Calculated properties

Calculations on VNb$_{3}$C$_{2}$N$_{2}$ (space group #156) with hybrid DFT (HSE06) yield a calculated energy band gap of 0.00 eV.

Calculations on polar orthorhombic ZrO$_{2}$ with DSH yield a calculated energy band gap of 6.47 eV. In experiments on ZrO2 (monoclinic, P21/c), the band gap is 5.83 eV (direct).

Calculations on In2Ga5Sb4As3 (space group Cm) with hybrid DFT (HSE06) yield a calculated energy band gap of 0.44 eV.

Calculations on half-Heusler TiPdGe (+1.5% biaxial strain in the (110) plane) with revPBE0 yield a calculated energy band gap of 1.50 eV.

Calculations on MoVTe$_{4}$ (space group #187) (-4.5% uniaxial strain along [1-100]) with hybrid DFT (HSE06) yield a calculated energy band gap of 0.48 eV.

Calculations on Hg$_{4}$SSe$_{2}$Te (space group #65) with DFT (r2SCAN) yield a calculated energy band gap of 0.00 eV.

Calculations on Ge5SSeTe3 (space group Cm) (+2% biaxial strain parallel to (001), zero out-of-plane strain) with hybrid DFT (HSE06) yield a calculated energy band gap of 0.79 eV.

With HISS, we obtain for CuGa2AsS2 (space group I-4m2) (+2% uniaxial strain along [100], other dimensions held) a calculated energy band gap of 1.55 eV.

Calculations on Cu$_{5}$In (space group #187) with hybrid DFT (HSE06) yield a calculated energy band gap of 0.00 eV.

Calculations on antifluorite Li$_{2}$O (-4.5% biaxial strain in the (110) plane) with DFT (LDA) yield a calculated energy band gap of 4.93 eV. Measurements on unstrained Li2O (Fm-3m) find a band gap of 8.0 eV.

Calculations on Ba$_{4}$Mn$_{4}$Sn$_{3}$Ge (space group #107) with HSEsol (remark: not the ground state) yield a calculated energy band gap of 0.00 eV.

With PBEsol+SOC, we obtain for Sc$_{3}$Au$_{2}$Zn (space group #123) a calculated energy band gap of 0.00 eV.

With mTASK, we obtain for HgCd$_{3}$Se$_{3}$Te (space group #156) (on the lattice of HgZn3Se3Te) a calculated energy band gap of 1.07 eV.

With PBE0, we obtain for K2NiF4-type Ca2SiO4 (space group I4/mmm) (+2% biaxial strain in the (100) plane) a calculated energy band gap of 6.82 eV.

Calculations on LuAuSi (space group #194) (on the lattice of LaAuSi) with HSE12 yield a calculated energy band gap of 0.00 eV.

Calculations on YLiS$_{2}$ (space group #10) with hybrid DFT (HSE06) yield a calculated energy band gap of 3.25 eV.

With DFT-PBEsol, we obtain for Mg3Cu3S4Te2 (space group P3m1) (at 1 GPa) a calculated energy band gap of 0.00 eV.

Calculations on Ga7PAs6 (space group R3m) with hybrid DFT (HSE06) yield a calculated energy band gap of 1.51 eV.

With PBEsol+D3, we obtain for KAuH$_{2}$ (space group #166) a calculated energy band gap of 2.82 eV.

Calculations on L12 PtPd$_{3}$ (-3% biaxial strain in the (001) plane) with MS-B86bl yield a calculated energy band gap of 0.00 eV.

Calculations on CaZrN$_{2}$ (space group #166) with vdW-DF2 yield a calculated energy band gap of 0.64 eV.

With WC, we obtain for elpasolite Cs$_{2}$NaInBr$_{6}$ a calculated energy band gap of 1.87 eV.

With r2SCAN+SOC, we obtain for CdHfN2 (space group R-3m) (+1.6% biaxial strain in the (0001) plane, other dimensions held) a calculated energy band gap of 1.95 eV.

With r2SCAN+D3(BJ)-ATM, we obtain for YScO$_{4}$ (space group #8) (+2% biaxial strain in the (010) plane) a calculated energy band gap of 3.93 eV.